rhombohedral RbDySe2 (R-3m) by r2SCAN+rVV10 (remark: 4f moments left out) -> net magnetic moment μ 0.00 μ_B/atom
monoclinic Li4Mg2Mn2Sc3AlO12 (P2) by r2SCAN+U -> net magnetic moment μ 0.00 μ_B/atom
orthorhombic BiScO4 (Cmmm) by r2SCAN+rVV10 -> ρ 6.89 g/cc, energy above the convex hull of competing phases 20 meV atom⁻¹, crystal binding energy relative to isolated atoms 5.23 eV per atom
tetragonal Ba4Sc2Nb10O17F2 (I4/mmm) by r2SCAN -> theoretical band gap 0.00 eV
rhombohedral Cu3Sc4O8 (R-3m), He_i by r2SCAN -> binding energy Eb of one inserted He atom -0.37 eV, effective volume of one added helium atom 0.9 Å³, change in total magnetic moment of the cell on adding one He atom 0.00 μ_B
monoclinic Co9Ga8Sb2 (C2/m), (001) facet by r2SCAN -> E_vac − EF 4.43 eV
triclinic EuGe15SiTe31 (P1) by r2SCAN+rVV10 -> theoretical band gap 0.09 eV
monoclinic Cu2BeSiTeSe3 (Pc) by HSEsol -> formation enthalpy -0.49 eV per atom
orthorhombic Re23OsAl24Si24 (Amm2), compare: mixture by PBEsol -> PBEsol equilibrium volume 13.40 Å3/atom, PBEsol formation energy -0.472 eV per atom
BaLa2AlO4N (I4/mcm) by HSE06 -> theoretical band gap 2.59 eV
cubic Be3WN4 (P-43m) by HSE06 -> net magnetic moment μ 0.00 μ_B/atom
Fe3Si (Pm-3n) by r2SCAN -> incompressibility 178 GPa
CaGe2O5 (Pbam), N on O's site by the study of a defect in DD-RSH-CAM (with r2SCAN's lattice and size correction) -> DD-RSH-CAM donor transition level below the conduction band minimum 3.89 eV, EA − E_VBM of the defect (DD-RSH-CAM) 3.79 eV, distance of the deepest charge transition level from the closer band edge, calculated with DD-RSH-CAM 2.75 eV
tetragonal CuInSi2P4 (I-4), (121) facet by r2SCAN -> E_surf 1.00 J m-2
cubic Ni2BeAl (Fm-3m) by r2SCAN -> atomic volume 10.3 Å3/atom
rhombohedral Ti2TaIn2C2 (R-3m) by PBEsol -> net magnetic moment μ 0.00 μ_B/atom
Li4CaIn2GeTe4S4 (P-42m) by r2SCAN -> ρ 3.83 g/cc, energy above the convex hull of competing phases 68 meV atom⁻¹, crystal binding energy relative to isolated atoms 3.40 eV per atom
Zr3Ru2OsB3 (Amm2), (021) surface by r2SCAN -> E_surf 2.90 J m-2
tetragonal Cu2BeGeS4 (I-42m), Vac_Cu by the study of a defect (r2SCAN+rVV10, against HSE06's band edges) -> ΔHf of the defect at EF = E_VBM + Eg/2 in its most favorable growth limit 0.09 eV
monoclinic YNb3O6 (Cm) by PBEsol -> ρ 6.09 g/cc, energy above the convex hull of competing phases 14 meV atom⁻¹
monoclinic ordered Sn0.25Ge0.625Si0.125 (C2/m) by r2SCAN -> net magnetic moment μ 0.00 μ_B/atom
cubic Cu6SnO8 (Fm-3m), (111) facet by r2SCAN+U (remark: may be polar) -> E_surf 0.99 J m-2
Mo2Au2CO2 (R-3m) by r2SCAN -> atomic volume 13.2 Å3/atom
orthorhombic Sr2Si5N8 (Pnma) by an estimate of Ce³⁺'s light (PBEsol ΔSCF and a learned potential's force constants, scaled to measurement) -> predicted energy of the 5d–4f luminescence of Ce³⁺ 2.61 eV